formula & space group & measured & theory & theoretical energy gap [eV] \\
\hline
zinc-blende magnesium telluride & - & band gap 3.6 eV & DFT-HSE06 & 3.33 \\
Li$_{2}$YScSe$_{2}$S$_{2}$ & R$\bar{3}$m & - & DFT-HSE06 & 2.09 \\
Mg4ZnO5 & I4/m & - & TASK & 5.28 \\
NiPSe & Pbcn & - & DFT-HSE06 & 1.56 \\
BaY$_{6}$Si$_{3}$B$_{6}$O$_{24}$F$_{2}$ & P3m1 & - & DFT-HSE06 & 7.06 \\
K2Te3 & Pnma & - & DFT-HSE06 & 1.26 \\
ScAlN$_{2}$ & Pna2$_{1}$ & - & DD-r2SCANH & 4.86 \\
HgNbHS$_{2}$ & P$\bar{6}$m2 & - & DFT-HSE06 & 0.37 \\